Computed values

## Sr₂RuNbO₆ in P4/mmm, under biaxial strain of +0.8% in the (110) plane
SevenNet-0 (machine-learned potential) results
volume: 13.3 Å³/atom

## Cs2ZnSeSO6 in R-3m, -0.5% biaxial strain in the (0001) plane
PBEsol results
volume: 16.7 Å³/atom

## InN in F-43m, -1.5% uniaxial strain along [110]
PBE results
volume: 16.2 Å³/atom
observed: unstrained InN (P63mc): volume 15.39 Å³/atom (diffraction)

## Ge₇Si in P3m1, under biaxial strain of -1% in the (0001) plane
Tersoff (force field) results
volume: 21.9 Å³/atom

## Lu₃Gd₂Tl₃ in P6₃/mcm
PBE+U results
volume: 28.9 Å³/atom

## anatase TiO2 in I41/amd
LDA+U results
volume: 11.5 Å³/atom
observed: volume 11.17 Å³/atom (diffraction)

## Ni₆GeSi in P4/mmm
PBEsol results
volume: 10.7 Å³/atom

## fcc Sc
PBE results
volume: 24.7 Å³/atom
observed: volume 23.41 Å³/atom (diffraction)

## Co₂NiSi₆ in Cmcm
PBE results
volume: 13.0 Å³/atom

## Zr₂SSe₃ in P3m1
LDA results
volume: 22.9 Å³/atom

## B₁₃Ge₂ in R3̄m
r2SCAN results
volume: 9.3 Å³/atom

## RbLaAsCl in R3m, under biaxial strain of +1% in the (0001) plane
SevenNet-0 (machine-learned potential) results
volume: 34.7 Å³/atom

## WMoCo₂Al₄ in Pmm2
PET-OMat-S (machine-learned potential) results
remark: not the ground state
volume: 13.9 Å³/atom

## SiO2 in C2
BLYP+D4 results
volume: 17.1 Å³/atom
observed: SiO2 (P3121): volume 12.62 Å³/atom (diffraction)

## KLiNb₂O₆ in R32, at a pressure of 8 GPa
SevenNet-0 (machine-learned potential) results
volume: 11.9 Å³/atom

## CoPdSi2 in P21
PBEsol results
volume: 12.2 Å³/atom

## BAs in P63/mmc, +1.5% biaxial strain in the (0001) plane
GFN1-xTB (tight binding) results
volume: 17.6 Å³/atom
observed: unstrained BAs (F-43m): volume 13.63 Å³/atom (diffraction)

## Mg₂Zn₃O₅ in Imm2, under uniaxial strain of +1% in the [100] direction
rigid-ion Morse (force field) results
volume: 11.9 Å³/atom

## Ba₂TiSnO₆ in P4/mmm, at a pressure of 10 GPa
PBEsol results
volume: 12.6 Å³/atom

## MnFePd₃Pt₃ in Amm2
PET-OMat-S (machine-learned potential) results
volume: 14.9 Å³/atom

## TiNiAl2 in I4/mmm, +3% uniaxial strain along [001]
MEAM (force field) results
remark: doubtful: it relaxed to a cell whose proportions differ from the given one's by over 8%
volume: 15.1 Å³/atom

## Ga₂O₃ in P4̄m2
r2SCAN results
volume: 11.2 Å³/atom
observed: Ga2O3 (C2/m): volume 10.44 Å³/atom (273 K, diffraction)

## Cs₃YI₃Br₃ in R3m, at a pressure of 1 GPa
PBEsol results
volume: 46.1 Å³/atom

## Li₂Fe₃B in P4₃32
PBE results
volume: 11.0 Å³/atom